Computed values

BaTe3 (P-421m, No. 113) by DFT (PBEsol) → a 7.872 Å, lattice parameter c 4.259 Å, ρ 6.545 g cm⁻³, avg. NN distance r_NN 3.072 Å; vs experimental value: a = 7.915, c = 4.43 Å
4H-ZnS, (0001) in-plane biaxial strain of +3.6% by PET-OMat-S (machine-learned potential) → average lattice thermal conductivity at 300 K 13.63 W/m-K, κ_lat ⊥ c at 300 K 13.65 W/m-K, κ_L,c(300 K) 13.59 W/m-K, isotropic average of the lattice thermal conductivity tensor at 300 K in the absence of isotopic disorder 14.10 W/m-K; vs experimental value: ZnS (cubic, F-43m): thermal conductivity = 27 W/(m K) (single crystal, undoped); unstrained ZnS (F-43m): thermal conductivity = 18.6 W/(m K) (polycrystal, 99.99% dense, 300 K, steady-state longitudinal heat flow); unstrained ZnS (wurtzite, P63mc): thermal conductivity = 27 W/(m K) (in the basal plane)
Nb2TaMo (C2/m), on the lattice of Nb2WMo by HSE06 hybrid DFT → calculated band-gap energy 0.00 eV
ScAgS2 (P-421m, No. 113) by r2SCAN meta-GGA → calculated band-gap energy 0.96 eV
Y2GaGe (Amm2, No. 38) by DFT (PBEsol) → room-temperature resistivity 35.5 μΩ cm
VO2At (Cmcm, No. 63) by PBEsol+SOC → max. atomic spin moment m_s 1.005 Bohr magnetons, maximum magnitude of the site-projected orbital moment 0.024 Bohr magnetons
MgCdSc8Zr2 (I4/mmm, No. 139), (110) in-plane biaxial strain of +0.8% by DFT (PBEsol) → lowest zone-center optical phonon frequency (negative if imaginary) 68.90 cm⁻¹
MnAu2 (I4/mmm) by DFT (PBEsol) (remark: doubtful: it relaxed to a cell whose proportions differ from the given one's by over 8%) → mean density of states in a window of roughly ±0.4 eV centred on E_F 0.332 states/eV per atom, DOS spin polarization near E_F -5.31 %, max. atomic spin moment m_s 3.860 Bohr magnetons; vs experimental value: ordered moment = 3.6 μB (powder, for Mn, 0 K, neutron diffraction)
InAl3PSb3 (R3m, No. 160), ε = -3% along [11-20], all other strain components zero by PET-OMAD-S+D3(BJ) (machine-learned potential) → lowest zone-center optical phonon frequency (negative if imaginary) 34.34 cm⁻¹
HgZn2CdSSe3 (Cm) by TASK → hole effective mass (harmonic mean over directions) 0.331 mₑ
Ca2Co2AgAuGe4 (C222, No. 21) by HSE12s (remark: not the ground state) → calculated band-gap energy 0.00 eV
BeCdSi2As4 (I-4, No. 82), ε = -2.25% along [001], all other strain components zero by r2SCAN meta-GGA → lowest zone-center optical phonon frequency (negative if imaginary) 76.55 cm⁻¹
Ta2W3C2N3 (P3m1) by r2SCAN+SOC → ΔH_f -0.58 eV atom⁻¹
zinc-blende InSb (F-43m) by DFT (PBEsol) (remark: without LO-TO splitting) → maximum zone-center phonon frequency (no LO-TO splitting) 173 cm⁻¹; vs experimental value: highest zone-centre phonon = 179.6 cm⁻¹ (zincblende, 300 K, polarized micro-Raman)
Mg2Zn2S3Te (P3m1, No. 156), at a pressure of 4 GPa by DFT (PBEsol) (remark: doubtful: the gap is so narrow that the bands may be crossed or inverted) → calculated band-gap energy 0.09 eV
Ti4Mo3Rh (Pmmm, No. 47) by DFT (PBEsol) → room-temperature resistivity 24.1 μΩ cm